First-principles data

* CdSnS2 (cadmium tin sulfide) [R3m], ε_[1-100] = +1.5%, uniaxial: DFT (LDA) volume per atom 25 Å^3/atom
* Ti7NiSi8 (titanium nickel silicide) [Cm], (001)-plane biaxial strain: -3%: DFT (PBE) volume per atom 14 Å^3/atom
* CuInTe2 (copper indium telluride) [R-3m]: SevenNet-l3i5 (machine-learned potential) volume per atom 25 Å^3/atom; vs measured: CuInTe2 (I-42d): volume = 29.33 Å³/atom (diffraction)
* intermetallic CaPt5 [P6/mmm]: SevenNet-0 (machine-learned potential) volume per atom 19 Å^3/atom
* intermetallic Ag3Sn4 [Amm2]: DFT (r2SCAN) volume per atom 23 Å^3/atom
* intermetallic Co2Ir [I4/mmm]: DFT (PBE) (remark: not the ground state) volume per atom 12 Å^3/atom
* Ca2SnO4 (calcium orthostannate) [Pbam], ε_[001] = -0.5%, uniaxial: DFT (r2SCAN) volume per atom 13 Å^3/atom; vs measured: unstrained Ca2SnO4 (Pbam): volume = 13.02 Å³/atom (diffraction)
* GaSbCl3I3 [P3]: MACE-MPA-0+D3(BJ) (machine-learned potential) volume per atom 35 Å^3/atom
* YSc3AlN5 (yttrium scandium aluminum nitride) [Cm], (010)-plane biaxial strain: -1%: SCAN volume per atom 11 Å^3/atom
* HfZr3CN3 [Amm2]: DFT (PBEsol) volume per atom 12 Å^3/atom
* Pd (palladium): DFT (LDA) volume per atom 14 Å^3/atom; vs measured: volume = 14.71 Å³/atom (diffraction)
* Sn3GeSi2N8 [Pm]: MACE-MPA-0 (machine-learned potential) volume per atom 14 Å^3/atom
* TiNiGe2 (titanium nickel germanide) [Pmn2_1]: SevenNet-l3i5 (machine-learned potential) volume per atom 15 Å^3/atom
* ordered AlP0.5As0.5 [R3m], ε_[0001] = +3%, uniaxial: DFT (LDA) volume per atom 22 Å^3/atom
* GaAlO3 [R32]: DFT (PBEsol) volume per atom 9 Å^3/atom
* 4H-zinc sulfide: DFT (PBE) volume per atom 20 Å^3/atom; vs measured: volume = 19.81 Å³/atom (4-layer polytype, diffraction)
* Si7C [P-43m]: DFT (LDA) volume per atom 17 Å^3/atom
* Ba2SrHf3O9 [P-3m1]: SevenNet-l3i5 (machine-learned potential) volume per atom 15 Å^3/atom
* In2NSb [P3m1]: DFT (PBEsol) volume per atom 23 Å^3/atom
* SnHf2GeO8 [Immm], pressure: 2.5 GPa: DFT (PBE) volume per atom 12 Å^3/atom
* InB7N8 [P-6m2]: PBE+D3(BJ) volume per atom 11 Å^3/atom
* Ti3C2Ge [P63/mmc]: DFT (PBEsol) volume per atom 12 Å^3/atom
* BaTi2O5 [C2/m], +1.5% biaxial strain in the (001) plane: DFT (PBE) volume per atom 13 Å^3/atom; vs measured: unstrained BaTi2O5 (C2/m): volume = 12.68 Å³/atom (diffraction)
* Bi2Se3 (bismuth selenide) [Pnma], (100)-plane biaxial strain: -2%: GFN1-xTB (tight binding) volume per atom 25 Å^3/atom; vs measured: unstrained Bi2Se3 (Pnma): volume = 28.11 Å³/atom (diffraction)